1. sphalerite (ZnS): PBE average volume per atom 20.1 Å³ per atom; vs measured: volume 19.84 Å³/atom (diffraction)
2. Mo2S3Te, sheet, -3% biaxial strain in its plane: GLLB-SC hole effective mass (harmonic mean over directions) 5.386 m0
3. Ti2TaRu3 (space group P4/mmm): PET-OMAD-S (machine-learned potential) compression modulus 219 GPa
4. orthorhombic silver indium bismuth antimonide Ag3In3BiSb (space group Pmm2): PET-OMAD-S (machine-learned potential) average volume per atom 23.4 Å³ per atom
5. orthorhombic barium zirconium titanium oxide Ba3ZrTi2O9 (space group Amm2), [100] axis strained uniaxially by -2%: PBE theoretical bandgap energy 2.45 eV
6. Ni3Cu3Sn2 (space group Pmm2): LDA distance from Ni to its farthest first-shell neighbor 2.702 angstrom
7. low quartz (SiO2): PBEsol+D3(BJ)-ATM theoretical minimum direct energy gap 6.089 eV; vs measured: SiO2 (P42/mnm): optical gap 8.75 eV (single crystal, 290 K, optical absorption threshold)
8. Sn7Ge2Si7 (space group P3m1): GFN1-xTB (tight binding) (remark: without LO-TO splitting) highest-frequency Γ mode without LO–TO splitting 450 cm-1